Formula	Space group	System	measured	Theory	Remark	Result
CdAl2CGe	P3m1	-	-	DFT (PBE)	-	density 4.437 g/cm³; lattice constant a 3.312 Å
AgAl3	R-3m	on the lattice of NiAl3	-	DFT (PBE)	-	calculated band gap 0.00 eV
S3 Se1 Sn1 Zr1	P3m1	external pressure of 4.5 GPa	-	DFT-LDA	-	calculated smallest direct gap 1.133 eV
Ga1 N4 Sc3	P4̄3m	-	-	DFT-LDA	-	electron effective mass 0.37 m_e
B1 N1	F4̄3m	+2.4% uniaxial strain parallel to [110]	-	r2SCAN meta-GGA	-	energy relative to the unstrained cell 9.290 meV/atom; uniaxial stress, positive in tension 20.59 GPa
Al1 Mg1 Mo4	C2/m	-	-	r2SCAN meta-GGA	-	volume 16.1 Å³/atom
half-Heusler LiZnP	-	+2.25% strain along [110], no Poisson relaxation	-	PET-MAD-S 1.6 (machine-learned potential)	-	energy relative to the unstrained cell 3.497 meV/atom; uniaxial stress, positive in tension 3.068 GPa
Al1 As6 B5	Amm2	-	-	r2SCAN+D3(BJ)	doubtful	density of states within about 0.4 eV of the Fermi level 0.052 states/eV per atom
AsNbO4	Pna21	+2.4% uniaxial strain along [001], other dimensions held	-	HSE06@PBE	-	calculated smallest direct gap 4.524 eV
rutile-type NiF₂	-	-	volume = 11.11 Å³/atom (diffraction)	DFT (PBEsol)	doubtful	volume 10.6 Å³/atom
WMo3SeTe7	Pm	-	-	vdW-DF2	-	density of states within about 0.4 eV of the Fermi level 0.329 states/eV per atom
C3 Ge1 Si4	P3m1	-	-	DFT-LDA	-	formation energy 0.07 eV/atom
Ti	Im3̄m	-	volume = 17.68 Å³/atom (298 K, diffraction)	DFT (PBEsol)	-	volume 16.4 Å³/atom
Fe2 Si3 Ti3	P6₃/mcm	-	-	DFT (PBE)	-	largest spin moment on one atom 1.460 μB
Hg1 S1	P3₁21	external pressure of 4 GPa	-	DFT (PBEsol)	-	density of states within about 0.2 eV of the Fermi level 0.392 states/eV per atom
Ba1 Fe2 O6 Ti1	R3	+2% uniaxial strain parallel to [0001]	-	rigid-ion Morse (force field)	-	volume 12.0 Å³/atom